Computed values

A Cl atom occupying a Se lattice site in Mg4 P2 Se1 [P4/mmm] (1 in 4) was studied in DFT (r2SCAN), where its energy of substitution equals -1.17 eV. Within DFT-PBEsol, Bi2 Ge2 Te5 [Cm] is found to have a mean bond length at the Bi site for 6-fold coordination of 3.104 Å. Experiment gives Ni0.5Mn0.5Al (alloy, Pm-3m) a saturation moment per atom of 0.385 μB (4 K, vibrating sample magnetometry). Within DFT (r2SCAN), Al2 Mn1 Ni1 [P4/mmm] is found to have a net spin moment of 0.71 μ_B/atom. Within DFT-PBEsol, Cd5 Pb1 S2 Se3 Te1 [Cm] is found to have a formation energy from the elements of -0.47 eV/atom. A Mg atom occupying a Na lattice site in Suzuki phase Na6MnCl8 (16.7% Mg) was studied in DFT (r2SCAN) (remark: doubtful: the moment doesn't fit the electron count, so bands are partly filled on this k-mesh), where its net spin magnetisation per cell equals 4.283 Bohr magnetons and its highest spin moment of any atom equals 4.039 Bohr magnetons. Within DFT-PBEsol, Hf2 S3 Se1 Si4 Zr2 [I4mm] (remark: doubtful: it includes the strain energy of another functional's geometry) is found to have an E_mix (ref. HfZrSi2S2 and HfZrSi2Se2, both P4mm) of 11.46 meV per atom. Within DFT (LDA), Sc substituting for V in a sheet of V2CO2 (1 in 8) is found to have a D(E) averaged from about 0.4 eV below to about 0.4 eV above EF of 0.566 states/eV per atom, a spin polarisation near the Fermi level of 23.38 %, a net spin magnetisation per cell of 2.429 Bohr magnetons and a highest spin moment of any atom of 0.539 Bohr magnetons. Ba1 O6 Pb1 Zr2 [Pmm2] was studied in BLYP, where its formation energy from the elements equals -3.18 eV/atom. The (110) face of Ge1 Ru1 [Pm-3m] (12.9 Å film) was studied in DFT (r2SCAN) (remark: doubtful: it includes the strain energy of another functional's geometry), where its γ_surf equals 1.43 J m⁻². As1 La2 O8 Ta1 [Cm] was studied in DFT (r2SCAN) (remark: doubtful: it includes the strain energy of another functional's geometry), where its formation energy from the elements equals -2.99 eV/atom. Within DFT (LDA), AuBe5-type ZrCu5 is found to have a D(E) averaged from about 0.4 eV below to about 0.4 eV above EF of 0.463 states/eV per atom. Fe substituting for Mn in AlB2-type MnB2 [P6/mmm] (1 in 8) was studied in PET-OMat-S (machine-learned potential), where its energy of substitution equals 0.69 eV. Within MS2, HfWO4 [Pc] (remark: doubtful: it includes the strain energy of another functional's geometry) is found to have a formation energy from the elements of -2.63 eV/atom. A neutral Se-site vacancy (7-fold site) in K2 Se3 [Cc] (30-atom cell, K-rich) was studied in DFT (r2SCAN), where its defect formation enthalpy ΔHf equals -0.74 eV. Within PET-OMAD-S+D3(BJ) (machine-learned potential), Sb2STe2 [R3m] (remark: without LO-TO splitting) is found to have a maximum zone-center phonon frequency (no LO-TO splitting) of 212 cm-1. Within DFT-PBE, the (0001) surface of C40 TaSi2 [P6222] (8.8 Å film) is found to have a γ_surf of 2.34 J m⁻².